Calculated properties

| Formula | Space group | System | Method | Result | experiment |
|---|---|---|---|---|---|
| Zr2AuCu | I4/mmm | - | DFT (r2SCAN) | density of electronic states g(E) within roughly 0.2 eV on either side of the Fermi level 1.002 states/eV per atom; average vF 4.778 10⁵ m/s; c-axis unscreened plasma energy 5.832 eV; ρ × λ (directional average) 6.696 10⁻¹⁶ Ω m²; resistivity–mean free path product in the basal plane 6.010 10⁻¹⁶ Ω m²; c-axis resistivity scaling figure of merit (ρ0λ) 8.678 10⁻¹⁶ Ω m² | - |
| Cu2ZrP2 | P-3m1 | - | hybrid DFT (HSE06) | density of electronic states g(E) within roughly 0.2 eV on either side of the Fermi level 0.085 states/eV per atom | - |
| scandium selenide (ScSe) | P63mc | - | vdW-DF-cx | density of electronic states g(E) within roughly 0.2 eV on either side of the Fermi level 1.740 states/eV per atom; average vF 1.369 10⁵ m/s; total-energy difference E − E_P63/mmc 533.7 meV/atom | - |
| zirconium titanium lead arsenide (Zr2Ti2PbAs) | I4mm | - | DFT (r2SCAN) | density of electronic states g(E) within roughly 0.2 eV on either side of the Fermi level 0.738 states/eV per atom | - |
| B1 HfN | - | under uniaxial strain of -0.8% in the [111] direction | r2SCAN+SOC | density of electronic states g(E) within roughly 0.2 eV on either side of the Fermi level 0.288 states/eV per atom; average vF 11.06 10⁵ m/s; Drude plasma energy ħω_p averaged over directions 9.194 eV; basal-plane Drude plasma energy ħω_p 9.203 eV; c-axis unscreened plasma energy 9.177 eV; ρ × λ (directional average) 6.797 10⁻¹⁶ Ω m² | HfN (Fm-3m): plasma energy 8.01 eV (film, 295 K, Drude-Lorentz fit to published optical spectra) |
| epsilon-Mn4N | - | under uniaxial strain of +1% in the [001] direction | DFT (r2SCAN) | density of electronic states g(E) within roughly 0.2 eV on either side of the Fermi level 0.844 states/eV per atom; spin polarisation near the Fermi level -63.91 %; maximum site-projected spin moment 3.969 μ_B; energy relative to the unstrained structure 0.406 meV/atom; uniaxial stress (tension positive) 1.034 GPa | unstrained Mn4N (ε, Pm-3m): ordered moment 3.85 μB (for Mn, 77 K, Mn I site, neutron diffraction) |
| V2W intermetallic | P-3m1 | - | TM | density of electronic states g(E) within roughly 0.2 eV on either side of the Fermi level 1.265 states/eV per atom; average vF 3.261 10⁵ m/s | - |
| zirconium tungsten silicide (ZrWSi) | Fmmm | - | hybrid DFT (HSE06) | density of electronic states g(E) within roughly 0.2 eV on either side of the Fermi level 0.500 states/eV per atom | - |